tantalum molybdenum nitride (TaMoN$_{2}$) (P$\bar{6}$m2), under 6 GPa pressure | revTPSS | density of states N(E) averaged over approximately E$_{F}$ ± 0.2 eV 0.451 states/eV per atom | ⟨v$_{F}$⟩ 4.812 10⁵ m/s
sodium niobium sulfide (NaNbS$_{2}$) (P6$_{3}$/mmc), (10$\bar{1}$0)-plane biaxial strain: -1.2% | GGA-PBE | unit-cell parameter c 14.09 Å | ρ$_{calc}$ 4.214 g cm⁻³ | average nearest-neighbor distance 2.572 Å | shortest Nb nearest-neighbour distance 2.500 Å | first-shell Nb bond distance (max.) 2.514 Å | out-of-plane strain ε$_{⊥}$ for the (10$\bar{1}$0) orientation 0.661 %; vs measured: unstrained NaNbS2 (P63/mmc): a = 3.336, c = 14.52 Å
Mo$_{2}$S$_{3}$Se (P3m1) | MACE-MPA-0+D3(BJ) (machine-learned potential) | atomic volume 18 Å³ per atom
PtPb3Se2Te2 (Pm) | r²SCAN | theoretical lowest direct bandgap 0.504 eV
copper yttrium chloride (CuYCl$_{4}$) (P2/m) | optB88-vdW (remark: doubtful) | CBM effective mass 1.33 m₀
La-Co-In-Sn compound La$_{3}$Co$_{4}$In$_{2}$Sn$_{2}$ (Immm) | GGA-PBE | magnetic moment per atom 0.5 μB per atom
rutile TiO$_{2}$, -1% axial strain in the [100] direction | GFN1-xTB (tight binding) | atomic volume 9 Å³ per atom; vs measured: unstrained TiO2 (P42/mnm): volume = 10.41 Å³/atom (diffraction)
tantalum aluminum carbide (Ta$_{3}$Al$_{3}$C$_{5}$) (P6$_{3}$/mmc) | GGA-PBE | atomic volume 11 Å³ per atom
GeSi$_{5}$N$_{8}$ (Pm), (001)-plane biaxial strain: -1.6% | GFN1-xTB (tight binding) | atomic volume 11 Å³ per atom
aluminum nitride (AlN) (P$\bar{6}$m2) | GGA-PBEsol | atomic volume 9 Å³ per atom; vs measured: AlN (P63mc): volume = 10.43 Å³/atom (diffraction)
hafnium zirconium oxide (HfZrO$_{4}$) (R$\bar{3}$m) | GGA-PBE | hole conductivity effective mass (directional harmonic mean) 0.718 m₀
strontium scandium indium carbide (Sr$_{3}$Sc$_{3}$In$_{2}$C$_{2}$) (P$\bar{4}$m2) | DFT-LDA | density of states N(E) averaged over approximately E$_{F}$ ± 0.2 eV 0.984 states/eV per atom
CrFeB (Fmmm) | GGA-PBE | formation energy -0.3 eV atom⁻¹
sodium platinum carbide (Na$_{2}$PtC$_{2}$) (P$\bar{3}$m1) | HSE06@PBE | theoretical E$_{g}$ 1.0 eV
Al$_{3}$B$_{5}$N$_{8}$ (P3m1), under 2 GPa pressure | PBE+D3(BJ) | density of states N(E) averaged over approximately E$_{F}$ ± 0.4 eV 0.188 states/eV per atom
barium zirconium titanium oxide (Ba$_{2}$ZrTiO$_{6}$) (Pmm2) | GGA-PBE | formation energy -3.2 eV atom⁻¹
CuHFCl (R3m), (0001)-plane biaxial strain: -1% | PBE+D3(BJ) | CBM effective mass 0.37 m₀
Li$_{2}$HCl (R$\bar{3}$m), +2% axial strain in the [1$\bar{1}$00] direction | GGA-PBEsol | unit-cell parameter a 3.371 Å | unit-cell parameter c 15.91 Å | ρ$_{calc}$ 1.625 g cm⁻³ | average nearest-neighbor distance 2.272 Å | shortest H nearest-neighbour distance 2.216 Å | first-shell H bond distance (max.) 2.327 Å
CsRbGe2I6 (Pm) | PET-MAD-S 1.6 (machine-learned potential) | atomic volume 45 Å³ per atom
Ti-V-Cu compound Ti$_{2}$VCu$_{3}$ (P3m1) | rev-vdW-DF2 | density of states N(E) averaged over approximately E$_{F}$ ± 0.2 eV 0.886 states/eV per atom
manganese iron phosphide (MnFeP$_{2}$) (Pmc2$_{1}$) | GGA-PBEsol | ρ$_{calc}$ 6.505 g cm⁻³ | average nearest-neighbor distance 2.220 Å
Cu$_{3}$CTe (Pmmm) | GGA-PBE | ρ$_{calc}$ 6.996 g cm⁻³ | average nearest-neighbor distance 2.132 Å | unit-cell parameter a 3.100 Å | lattice parameter b 3.859 Å | unit-cell parameter c 6.552 Å | ⟨d⟩ from the Te site to its 6 NNs 2.882 Å
SbB5P6 (Cm) | PET-OMAD-S (machine-learned potential) | atomic volume 14 Å³ per atom
Ir$_{2}$GeSi (P2$_{1}$), (001)-plane biaxial strain: +0.75% | PBE+rVV10L (remark: doubtful) | density of states N(E) averaged over approximately E$_{F}$ ± 0.2 eV 0.122 states/eV per atom
B20 MnSi, (001)-plane biaxial strain: +1% | revTPSS | magnetic moment per atom 0.5 μB per atom; vs measured: unstrained MnSi (P213): saturation moment per atom = 0.2 μB (below Curie temperature)
Zn7S4Se3 (R3m) | GGA-PBEsol | formation energy -0.7 eV atom⁻¹
lanthanum nickel boride (LaNi$_{2}$B) (P6$_{2}$22) | GGA-PBE | theoretical k-mesh bandgap (can be wider than the actual bandgap, values under 0.1 eV given as 0) 0.00 eV
lanthanum palladium selenide (LaPd$_{3}$Se$_{4}$) (Pm$\bar{3}$n) | GGA-PBE | formation energy -0.8 eV atom⁻¹
indium aluminum oxide (InAl$_{3}$O$_{6}$) (Cm), +1.6% equibiaxial strain in (001), other strain components zero | BLYP | theoretical E$_{g}$ 3.2 eV
InGa4AlP6 (R3) | GGA-PBEsol | single-crystal elastic constant C13 38.43 GPa | single-crystal elastic constant C33 173.9 GPa | single-crystal elastic constant C44 37.79 GPa | Poisson's ratio (Hill) 0.261 | Vickers hardness H$_{V}$ from an empirical formula 6.982 GPa | longitudinal acoustic velocity (polycrystalline average) 5.975 km/s
Rb6ScAlO6 (Cm) | DFT-LDA | theoretical lowest direct bandgap 2.300 eV
NiMn$_{3}$As$_{2}$O$_{9}$ (C2) | PBE+U | maximum local spin moment 4.620 μ_B